DFT results

Within DFT-PBE, HfZrCN (space group P4/mmm) is found to have an electronic density of states near the Fermi level (within about 0.2 eV) of 0.231 states/eV per atom, an avg. Fermi velocity v$_{F}$ of 8.595 10⁵ m/s, a Voigt–Reuss–Hill shear modulus of 189.7 GPa, a Hill-averaged Young's modulus of 455.4 GPa, an elastic stiffness coefficient c$_{11}$ of 500.9 GPa and an elastic stiffness coefficient c$_{12}$ of 148.4 GPa.

NiCo$_{2}$Mn$_{3}$ (space group P4/mmm) was studied in WC, where its electronic density of states near the Fermi level (within about 0.2 eV) equals 0.816 states/eV per atom, its near-E$_{F}$ spin polarization equals 57.69 % and its highest spin magnetic moment among all atomic sites equals 3.195 Bohr magnetons.

Within SevenNet-0 (machine-learned potential), pre-perovskite lead titanate (space group I4/m) (biaxial ε$_{∥}$ = -1%, (110) plane) is found to have an average volume per atom of 15.2 Å³/atom. In the lab, unstrained PbTiO3 (I4/m) shows a volume of 14.65 Å³/atom (293 K, diffraction).

ZnMgSi$_{2}$O$_{6}$ (space group Pmc2$_{1}$) (lattice fixed to that of MgZnGe$_{2}$O$_{6}$) was studied in DFT-PBE, where its average nearest-neighbor distance equals 1.909 Å and its ⟨d$_{NN}$⟩ (Si site, 6-fold coordination) equals 1.895 Å.

Within MACE-MPA-0 (machine-learned potential), Al$_{3}$InSbAs$_{3}$ (space group R3m) is found to have an elastic stiffness coefficient c$_{44}$ of 21.70 GPa, a ν$_{VRH}$ of 0.321, an empirically estimated Vickers hardness of 3.739 GPa, a longitudinal sound velocity v$_{l}$ (polycrystalline) of 4.664 km/s, a v$_{t}$ (polycrystal) of 2.396 km/s and a θ$_{D}$ from elastic constants of 269.4 K.

Within DFT-PBEsol, TaNb (space group Cmmm) is found to have an average volume per atom of 17.7 Å³/atom.

HfFeSe (space group F-43m) (+2.4% uniaxial strain along [111]) was studied in DFT-PBE, where its N(E$_{F}$) equals 0.097 states/eV per atom, its avg. Fermi velocity v$_{F}$ equals 2.155 10⁵ m/s and its uniaxial stress (+ tensile, − compressive) equals 3.490 GPa.

Within HSE06@PBE, CaHgZn2S4 (space group #156) is found to have a calculated band gap of 1.86 eV.

Co$_{2}$GeSi (space group P4/mmm) was studied in DFT-PBE, where its electronic density of states near the Fermi level (within about 0.2 eV) equals 0.535 states/eV per atom, its avg. Fermi velocity v$_{F}$ equals 3.914 10⁵ m/s, its near-E$_{F}$ spin polarization equals -5.74 % and its highest spin magnetic moment among all atomic sites equals 0.434 Bohr magnetons.

Within DFT-PBE, rock-salt barium sulfide (space group Fm-3m) (biaxial ε$_{∥}$ = +0.5%, (001) plane) is found to have a hole conductivity effective mass (directional harmonic mean) of 0.589 m_e.

Within DFT-PBEsol, argutite (germanium dioxide) is found to have an energy relative to the Ima2 phase of -111.8 meV per atom.

Within MACE-MPA-0 (machine-learned potential), NbSc$_{2}$SrO$_{6}$ (space group R32) is found to have an average volume per atom of 13.1 Å³/atom.

Within DFT-r2SCAN, Ti$_{2}$Hf$_{2}$CN$_{3}$ (space group R-3m) is found to have a theoretical density of 9.748 g cm⁻³, an average nearest-neighbor distance of 2.198 Å, a unit-cell edge length a of 3.139 Å, a c of 30.35 Å and a ⟨d$_{NN}$⟩ (Ti site, 6-fold coordination) of 2.173 Å.

Within PET-MAD-S 1.6+D3(BJ) (machine-learned potential), selenium (space group P3$_{1}$21) (biaxial ε$_{∥}$ = -2%, (0001) plane) (remark: doubtful: it relaxed to a cell whose proportions differ from the given one's by over 8%) is found to have an average volume per atom of 26.7 Å³/atom. As measured, unstrained Se (P3121) has a volume of 26.10 Å³/atom (diffraction).

Within vdW-DF-cx, ZnMgSe$_{2}$ (space group P3m1) (biaxial ε$_{∥}$ = +1.6%, (0001) plane) (remark: without LO-TO splitting) is found to have an ω$_{max}$(Γ) of 291 cm⁻¹.

Within optB86b-vdW, W$_{5}$Ge$_{3}$ (space group P6$_{3}$/mcm) is found to have an electronic density of states near the Fermi level (within about 0.4 eV) of 0.701 states/eV per atom.